Computed values

Within r2SCAN, Ca1 La8 Pd6 in R-3, rhombohedral is found to have a volume of 28.1 Å³ per atom.
zinc orthovanadate (Zn3V2O8) in P2_1/c, monoclinic was studied in r2SCAN, where its volume equals 13.3 Å³ per atom.
Within r2SCAN, La5Ni2Pd2In in P2/m is found to have a volume of 25.2 Å³ per atom.
Ag7 Bi8 Cs1 F32 in P4/mmm, tetragonal (spin polarisation off) was studied in r²SCAN0, where its volume equals 15.5 Å³ per atom.
Within r2SCAN, As2 Nb1 Rb1 Si10 Ti4 Zr1 in Pmm2, orthorhombic is found to have a volume of 16.7 Å³ per atom.
Ge2 Hf1 O6 in C2/c, monoclinic was studied in r²SCAN+rVV10, where its volume equals 13.9 Å³ per atom.
Mg4 N2 O1 in R3m, rhombohedral was studied in r²SCAN+rVV10, where its volume equals 12.3 Å³ per atom.
Within r²SCAN+rVV10, Li1 P3 in I2_12_12_1, orthorhombic is found to have a volume of 20.2 Å³ per atom.
Within r²SCAN+rVV10, magnesium telluride (MgTe) in R-3, rhombohedral is found to have a volume of 37.6 Å³ per atom. When MgTe (P63mc) is measured, the volume is 32.42 Å³/atom (diffraction).
Ag2WS4 in I-42m was studied in HSE06, where its volume equals 28.7 Å³ per atom.
Nb1 Os2 Ta2 in I4/mmm, tetragonal was studied in r2SCAN, where its volume equals 16.5 Å³ per atom.
Co4 Sb1 Te7 in P3m1, trigonal was studied in r²SCAN+rVV10, where its volume equals 22.2 Å³ per atom.
Ti in P6/mmm was studied in r2SCAN, where its volume equals 17.1 Å³ per atom. Measurements on Ti (P63/mmc) find a volume of 17.64 Å³/atom (diffraction).
Within HSE06+D3, W2PO8F in C2 is found to have a volume of 13.9 Å³ per atom.
chalcopyrite zinc tin arsenide was studied in r2SCAN, where its volume equals 25.3 Å³ per atom. When it is measured, the volume is 25.04 Å³/atom (diffraction).
KBi3O3SIF in P21/m was studied in r²SCAN+rVV10, where its volume equals 20.4 Å³ per atom.
Within r²SCAN+U, CsLiNi12Sb2O18 in Cm is found to have a volume of 11.6 Å³ per atom.
Ni7PdAl2 in P4/m was studied in r2SCAN, where its volume equals 11.4 Å³ per atom.
Within r²SCAN+U, Fe1 Ge2 O7 Y1 in C2/m, monoclinic is found to have a volume of 12.4 Å³ per atom. When Fe1 Ge2 O7 Y1 (P21/m) is measured, the volume is 12.26 Å³/atom (diffraction).
Li2CaHf2N4 in R-3m was studied in r²SCAN+rVV10, where its volume equals 11.2 Å³ per atom.
Al2 As4 Be1 Ge1 in I-4, tetragonal was studied in r²SCAN+rVV10, where its volume equals 21.2 Å³ per atom.
Within r2SCAN, Ge2Sb2O9 in C2/c is found to have a volume of 10.4 Å³ per atom.
Pb1 Pt2 Te1 in R3m, rhombohedral was studied in r2SCAN, where its volume equals 23.9 Å³ per atom.
Within r²SCAN+rVV10, Ca2 Ge1 I2 Sr1 in C2/m, monoclinic is found to have a volume of 34.9 Å³ per atom.
KAgV2F12 in R-3 was studied in r2SCAN, where its volume equals 13.3 Å³ per atom.
Within r2SCAN, Be1 Ca7 F48 Nb8 in P1, triclinic is found to have a volume of 16.3 Å³ per atom.
Within r²SCAN+rVV10, B2 O6 Pd1 Zn1 in R-3, rhombohedral is found to have a volume of 9.1 Å³ per atom.
Within r2SCAN, Ag2 In1 Sm1 in Fm-3m, cubic is found to have a volume of 21.6 Å³ per atom. Experimentally, it has a volume of 21.45 Å³/atom (diffraction).
Ca2 I2 Sr1 Te2 in R-3m, rhombohedral was studied in r2SCAN, where its volume equals 38.5 Å³ per atom.
Within r2SCAN, α′-NaV2O5 is found to have a volume of 12.1 Å³ per atom. As measured, it has a volume of 12.12 Å³/atom (diffraction).
C1 Hf3 N2 in Immm, orthorhombic was studied in r2SCAN, where its volume equals 11.9 Å³ per atom.
Within r²SCAN+rVV10, Br6 Na1 Rb2 Ru1 in C2/m, monoclinic is found to have a volume of 30.8 Å³ per atom.